A neutral native bromine interstitial (Brᵢ) in Br1 Cl3 Li4 (C2/m) (under +3% of biaxial strain in the (001) plane ({311} on the underlying cubic axes), 32-atom cell) was studied in PBEsol, where its net spin moment of the cell equals 1 μB and its largest spin moment on one atom equals 0.323 μB.
O1 Te2 Y2 (112̄0) (P6̄m2) (8.0 Å film) was studied in LDA (remark: doubtful: it includes the strain energy of another functional's geometry), where its surface energy equals 0.39 J/m2.
Within B3LYP, Au2 Ba1 O4 (I4₁/a) is found to have a theoretical band gap of 3.28 eV.
Within PBE, Cu2ScN2I (I-4m2) is found to have an energy of formation of -0.27 eV/atom.
Within LDA, O1 Ti2 Zr1 (Cmmm) is found to have a density of states within about 0.4 eV of the Fermi level of 0.783 states/eV per atom.
Ga substituting for Si (8-fold site) in ZrCuSi2 (P4/nmm) (1 in 16) was studied in r2SCAN, where its density of states within about 0.4 eV of the Fermi level equals 0.394 states/eV per atom.
Cl2 Cs1 Li1 (P4/nmm) was studied in SevenNet-0 (machine-learned potential), where its energy of formation equals -1.96 eV/atom.
Within PBE, tetragonal LaNbO₄ (001) (11.7 Å film) is found to have a theoretical band gap of 3.92 eV. In experiments on LaNbO4 (C2/c), the optical gap is 4.35 eV (from a fit that allows for excitons, at an unstated temperature, by diffuse reflectance, on a powder).
Within PBE+D3, the (110) surface of stishovite (SiO₂) (9.0 Å film) (remark: doubtful: it includes the strain energy of another functional's geometry) is found to have a surface energy of 1.73 J/m2. In the lab, SiO2 (amorphous) shows a mean surface energy of 0.27 J/m² (surface enthalpy).
Within PET-OMAD-S (machine-learned potential), Ga2 Ta3 (100) (P4/mbm) (10.2 Å film) is found to have a surface energy of 2.78 J/m2.
Within PBE+D3, Al3 As2 Bi3 In3 P1 (Cm) (remark: doubtful: it includes the strain energy of another functional's geometry) is found to have an energy of formation of -0.10 eV/atom.
Within PET-OMat-S (machine-learned potential), In substituting for Mo in a sheet of MoS2 (1 in 12) is found to have a substitution energy of 4.41 eV.
Within PBEsol, body-centered cubic Sr (110) (13.2 Å film) is found to have a mean distance to the nearest neighbour of 3.969 Å, a distance between the film's outermost nuclei of 9.703 Å and a shortest distance between two atoms of 3.969 Å.
A 2D sheet of 3R-WS₂ (2 layers) was studied in PBE+D3(BJ), where its cleavage energy equals 0.57 J/m2.
A slab cut parallel to the (100) plane of Ni1 Pd1 (about 13 Å thick ({111} on the underlying cubic axes), with Au for the outermost Pd) was studied in PBEsol, where its net moment equals 0.45 μB/atom.
Within PET-MAD-S 1.6 (machine-learned potential), Ge1 Si2 Sn1 (P3m1) is found to have an energy of formation of 0.14 eV/atom.